DFT results

With M05, we obtain for SiGe (P-3m1, no. 164) ((0001) in-plane biaxial strain of -1.5%) a computed band gap of 1.6 eV. Experimentally, Si0.5Ge0.5 (alloy, amorphous) has an optical gap of 1.43 eV (film, hydrogenated a-Si,Ge:H, about 50 at.% Ge, magnetron sputtered, Tauc plot).
With r2SCAN+D3(BJ)-ATM, we obtain for In6As5Sb (P-4m2, no. 115) a computed band gap of 0.0 eV.
Calculations on ScAgSe2 (P3m1, no. 156) with DFT (PBEsol) yield a computed band gap of 1.0 eV.
Calculations on Au2AlGaS4 (I-4, no. 82) with hybrid DFT (HSE06) yield a computed band gap of 1.5 eV.
With optPBE-vdW, we obtain for RuCoNiAl3 (P3m1, no. 156) a computed band gap of 0.0 eV.
With hybrid DFT (HSE06), we obtain for BaLuO6I (P312, no. 149) (+3% equibiaxial strain in (0001), other strain components zero) a computed band gap of 3.9 eV.
With BEEF-vdW, we obtain for BaMgZrSe4 (P4/nbm, no. 125) ((001) in-plane biaxial strain of +2.4%) a computed band gap of 2.5 eV.
Calculations on SiGe4C (I-4m2) (at 3 GPa) with DFT (LDA) yield a computed band gap of 0.0 eV.
Calculations on CuInSSe (I212121, no. 24) with rVV10 yield a computed band gap of 0.0 eV. Experimentally, CuInSSe (alloy, I-42d) has a band gap of 1.2 eV.
With DFT (PBEsol), we obtain for Mg3Zn3S2Se4 (Cm, no. 8) (uniaxial [010] strain of +2%) a computed band gap of 1.9 eV.
With TASK, we obtain for Si7C5 (P31m, no. 157) a computed band gap of 2.1 eV.
Calculations on LaTi2Ni (P4/mmm, no. 123) with HISS+SOC yield a computed band gap of 0.0 eV.
Calculations on HfSnGe2O8 (P2/m) with mBJ yield a computed band gap of 3.2 eV.
With HISS, we obtain for Ca2Ta2O7 (C2/m, no. 12) a computed band gap of 7.1 eV.
With DFT (r2SCAN), we obtain for Hg2Zn3Se4Te (R3m, no. 160) ((0001) in-plane biaxial strain of +1%) a computed band gap of 0.2 eV.
With PBEsol+D3(BJ), we obtain for Mg2SnGe2O8 (C2/m, no. 12) a computed band gap of 2.8 eV.
Calculations on CuAu-ordered InGaP2 (P-4m2, no. 115) (uniaxial [001] strain of +0.5%) with TASK yield a computed band gap of 2.0 eV. When InGaP2 (phase not stated) is measured, the band gap is 1.83 eV (p-type).
Calculations on BaCa4Cd (P4/mmm, no. 123) with HSEsol yield a computed band gap of 0.0 eV.
With PBEsol+SOC, we obtain for GaO (Immm, no. 71) ((001) in-plane biaxial strain of +3%) a computed band gap of 1.4 eV.
With optB88-vdW, we obtain for YVB4 (P6/mmm, no. 191) a computed band gap of 0.0 eV.
Calculations on Na2CaSbH (P4/mmm) with hybrid DFT (HSE06) yield a computed band gap of 1.1 eV.
Calculations on LuSbI6 (C2, no. 5) with HSEsol yield a computed band gap of 3.1 eV.
Calculations on LuCuSi (P63mc, no. 186) ((0001) in-plane biaxial strain of +2%) with LDA (VWN) yield a computed band gap of 0.0 eV.
Calculations on ZnSnP2 (P-4m2) (+1.6% biaxial strain in the (001) plane, other dimensions held) with DFT (LDA) yield a computed band gap of 0.3 eV. As measured, unstrained ZnSnP2 (chalcopyrite, I-42d) has a band gap of 1.66 eV (at Γ).
Calculations on HfV2C (Cmmm, no. 65) with PBEsol+SOC yield a computed band gap of 0.0 eV.
With GW (G0W0 from HSE06), we obtain for α-cristobalite SiO2 ((001) in-plane biaxial strain of -0.5%) a computed band gap of 9.2 eV. Experimentally, unstrained SiO2 (phase not stated) has a band gap of 9.0 eV (indirect).
Calculations on Cs2NaHgF6 (Fm-3m, no. 225) (under 4 GPa) with DFT (r2SCAN) (remark: doubtful: a missing or small moment may come from starting with too little spin, or none) yield a computed band gap of 0.0 eV.
With hybrid DFT (HSE06), we obtain for Y2Au3Si (R-3m) a computed band gap of 0.0 eV.
With hybrid DFT (HSE06), we obtain for BaCuGaGe2 (I-4m2, no. 119) a computed band gap of 0.0 eV.
With DFT (r2SCAN), we obtain for ZnAl2Se4 (I-42m, no. 121) ((110) in-plane biaxial strain of +1%) a computed band gap of 2.6 eV. As measured, unstrained ZnAl2Se4 (I-4) has a band gap of 3.52 eV (13 K, optical energy gap).
With DFT (LDA), we obtain for CsRbPtH2 (R3m) a computed band gap of 2.4 eV.
Calculations on SiSnO4 (Cmmm, no. 65) with hybrid DFT (HSE06) yield a computed band gap of 4.3 eV.